PET-MAD-S 1.6 (machine-learned potential) gives CsRb2AgF4 (space group Imm2, No. 44) a volume of 21.9 Å³/atom.
BEEF-vdW gives BaZnGa2Al (space group I-4m2, No. 119) a volume of 23.0 Å³/atom.
SevenNet-0 (machine-learned potential) gives Li2SiTeO6 (space group R3) a volume of 10.2 Å³/atom.
GGA-PBEsol gives FePd3 (space group I4/mmm, No. 139) a volume of 14.0 Å³/atom.
HSE gives Ta2MoCN2 (space group Ama2, No. 40) a volume of 11.2 Å³/atom.
r²SCAN predicts that ordered Mg0.25Cd0.5Hg0.25S (space group I-42m, No. 121) (biaxial ε∥ = -0.5%, (001) plane) has a volume of 24.7 Å³/atom.
HISS gives Ca2RhCuGa (space group Imm2, No. 44) (at a pressure of 1 GPa) a volume of 20.7 Å³/atom.
PET-OMat-S (machine-learned potential) gives cubic antiperovskite Ca3GeO a volume of 21.3 Å³/atom. Measurements on it find a volume of 21.14 Å³/atom (diffraction).
r²SCAN predicts that Tl2ZrCl4Br2 (space group C2/m, No. 12) has a volume of 30.4 Å³/atom.
GGA-PBEsol predicts that BaSr2S3 (space group P-3m1, No. 164) has a volume of 28.3 Å³/atom.
r²SCAN predicts that K2Li2SnTe4 (space group Fmm2, No. 42) (biaxial ε∥ = +3.6%, (001) plane) has a volume of 34.2 Å³/atom.
GGA-PBEsol gives Ti2AgH2 (space group I4/mmm, No. 139) a volume of 10.7 Å³/atom.
DFT-LDA gives ordered Sn0.1Ge0.1Si0.8 (space group Cm, No. 8) a volume of 20.9 Å³/atom.
rev-vdW-DF2 predicts that MoVC2 (space group P63/mmc, No. 194) has a volume of 9.9 Å³/atom.
r2SCAN+D4 predicts that CdTe (cadmium telluride) (+3% [110] uniaxial strain) has a volume of 35.1 Å³/atom. In experiments on unstrained CdTe (F-43m), the volume is 34.01 Å³/atom (diffraction).
GGA-PBEsol predicts that ordered NbW0.5Mo0.5 (space group Cmm2, No. 35) has a volume of 16.4 Å³/atom.